DFT results

Formula & Symmetry & Case & Method & Remark & Result & experimental value \\
\hline
tetragonal GePbSn$_{2}$ & I$\bar{4}$2d & - & DFT (PBEsol) & - & density of states within about 0.2 eV of the Fermi energy 0.118 states/eV per atom & - \\
DyCuPb & F-43m & - & DFT-LDA & - & density of states within about 0.2 eV of the Fermi energy 5.794 states/eV per atom; Fermi velocity averaged over the Fermi surface 0.288 10⁵ m/s; spin polarisation near the Fermi level -96.84 %; maximum local spin moment 4.734 μB & - \\
4H-Ge & P6$_{3}$/mmc & - & BLYP & without LO-TO splitting & highest phonon wavenumber at q = 0 (without LO–TO splitting) 256 cm-1 & Ge (diamond, Fd-3m): highest zone-centre phonon = 300.7 cm⁻¹ (single crystal, 298 K, Raman scattering) \\
tetragonal SnZrTi$_{2}$O$_{8}$ (tin zirconium titanium oxide) & P422 & - & r2SCAN meta-GGA & - & volume 10 Å3/atom & - \\
trigonal PtAuAs$_{2}$ (platinum gold arsenide) & P$\bar{3}$m1 & - & r2SCAN meta-GGA & - & density 11.69 g/cm³; ⟨d$_{NN}$⟩ 2.630 angstrom; lattice parameter a 4.002 angstrom; length of lattice vector c 5.550 angstrom; average of the 6 shortest interatomic distances from the As site 2.703 angstrom & - \\
rhombohedral Al$_{4}$AsGa$_{3}$P$_{6}$ & R3m & - & r2SCAN-L & - & conduction-band effective mass 0.37 m0 & - \\
orthorhombic TaTiP (tantalum titanium phosphide) & Pnma & - & LAK & - & density of states within about 0.4 eV of the Fermi energy 0.362 states/eV per atom & - \\
MgLa2GeO6 & R-3 & -1% biaxial strain in the (0001) plane & DD-PBE0 & - & calculated E$_{g}$ 6.5 eV & - \\
rhombohedral Co-Ti-Cu compound Co$_{2}$TiCu$_{2}$ & R$\bar{3}$m & - & r2SCAN meta-GGA & doubtful: it includes the strain energy of another functional's geometry & formation enthalpy 0.2 eV atom⁻¹ & - \\
tetragonal GeO$_{4}$Si & I4$_{1}$md & +3% biaxial strain parallel to (001), zero out-of-plane strain & BEEF-vdW & - & energy relative to the unstrained structure 18.33 meV per atom; ⟨σ$_{∥}$⟩ (tension positive) 10.43 GPa & - \\
orthorhombic MnFeGe (manganese iron germanide) & Pmmn & under 8 GPa pressure & DFT (PBEsol) & - & volume 12 Å3/atom & - \\
cubic W-Ni-Al compound WNi$_{4}$Al & F$\bar{4}$3m & - & DFT (PBEsol) & - & formation enthalpy -0.1 eV atom⁻¹ & - \\
tetragonal MgSc$_{2}$SnO (magnesium scandium tin oxide) & P4/mmm & - & MACE-MPA-0 (machine-learned potential) & - & incompressibility 71 GPa & - \\
scheelite-type BaO$_{4}$W & I4$_{1}$/a & biaxially strained by -2% in the (100) plane & DFT (PBEsol) & - & calculated E$_{g}$ 4.6 eV & - \\
trigonal AlAsGaP & P3m1 & biaxially strained by -1.5% in the (0001) plane & LDA (VWN) & - & hole effective mass (harmonic mean over directions) 0.190 m0 & - \\
P & Pm-3m & at 5 GPa & DFT-LDA & - & density of states within about 0.2 eV of the Fermi energy 0.296 states/eV per atom; Fermi velocity averaged over the Fermi surface 16.09 10⁵ m/s & - \\
ScZrN2 & P4/mmm & - & PET-OMAD-S (machine-learned potential) & - & volume 11 Å3/atom & - \\
monoclinic Pd-Co compound Pd$_{6}$Co & C2/m & - & DFT (PBEsol) & without LO-TO splitting & highest phonon wavenumber at q = 0 (without LO–TO splitting) 223 cm-1 & - \\
hexagonal AlIn$_{3}$Mn$_{6}$Sn$_{2}$Zr & P$\bar{6}$m2 & non-spin-polarized & MS-PBEl & doubtful: it includes the strain energy of another functional's geometry & E − E$_{FM}$ (FM-initialized reference) 531.8 meV per Mn atom & - \\
orthorhombic W-Mn compound W$_{5}$Mn & Cmmm & - & SevenNet-l3i5 (machine-learned potential) & - & volume 15 Å3/atom & - \\
hexagonal LiS (lithium sulfide) & P6$_{3}$/mmc & +4.5% biaxial strain parallel to (0001), zero out-of-plane strain & HSE06 hybrid DFT & - & ⟨d$_{NN}$⟩ 2.400 angstrom; shortest bond length from Li to its first coordination sphere 2.616 angstrom; maximum distance from Li to its first-shell neighbors 2.736 angstrom & - \\
monoclinic RuO$_{4}$ (ruthenium oxide) & C2/c & under 1.5 GPa pressure & GW (G0W0@r2SCAN) & - & calculated minimum direct energy gap 4.618 eV & - \\
L12 Pt3Sn & Pm-3m & -2% uniaxial strain along [111] & HSE06 hybrid DFT & - & volume 16 Å3/atom & unstrained Pt3Sn (Pm-3m): volume = 16.00 Å³/atom (diffraction) \\
triclinic InPd$_{4}$BiSb$_{2}$ (indium palladium bismuth antimonide) & P1 & - & HSE06 hybrid DFT & - & calculated E$_{g}$ 0.0 eV & - \\
trigonal Cr$_{2}$PdTe$_{6}$ (chromium palladium telluride) & P$\bar{3}$1m & under 2 GPa pressure & r2SCAN meta-GGA & - & magnetization M 0.6 Bohr magnetons per atom & - \\
monoclinic Sr$_{2}$WAgO$_{6}$ (strontium tungsten silver oxide) & C2/m & ε = +3.6% along [001], all other strain components zero & DFT (PBEsol) & - & calculated E$_{g}$ 0.0 eV & - \\
orthorhombic Fe-Co compound FeCo$_{5}$ & Cmmm & - & HISS & - & magnetization M 2.1 Bohr magnetons per atom & - \\
orthorhombic GeSe$_{2}$Sn & Pmn2$_{1}$ & +0.5% strain applied along the [100] axis & rev-vdW-DF2 & - & calculated minimum direct energy gap 0.766 eV & - \\
cubic V-Rh-Pt compound V$_{4}$RhPt & F$\bar{4}$3m & +3.6% biaxial strain parallel to (001), zero out-of-plane strain & r2SCAN meta-GGA & - & ⟨d$_{NN}$⟩ 2.588 angstrom; shortest bond length from Rh to its first coordination sphere 2.853 angstrom; maximum distance from Rh to its first-shell neighbors 3.035 angstrom & - \\
tetragonal F$_{14}$N$_{2}$Pd & I4/m & biaxially strained by +1.5% in the (001) plane & DFT-LDA & - & energy relative to the unstrained structure 0.431 meV per atom; ⟨σ$_{∥}$⟩ (tension positive) 0.456 GPa & - \\
BaMgSbH & P4/nmm & - & PBEsol+D3 & - & hole effective mass (harmonic mean over directions) 0.331 m0; G$_{VRH}$ 26.59 GPa; VRH-averaged elastic modulus E 64.19 GPa; second-order elastic constant C$_{11}$ 89.73 GPa; second-order elastic constant C$_{12}$ 17.37 GPa & - \\
triclinic C$_{7}$H$_{5}$NO$_{5}$ & P$\bar{1}$ & biaxially strained by +1.6% in the (100) plane & rVV10 & - & volume 10 Å3/atom & unstrained C7H5NO5 (P-1): volume = 10.21 Å³/atom (298 K, diffraction) \\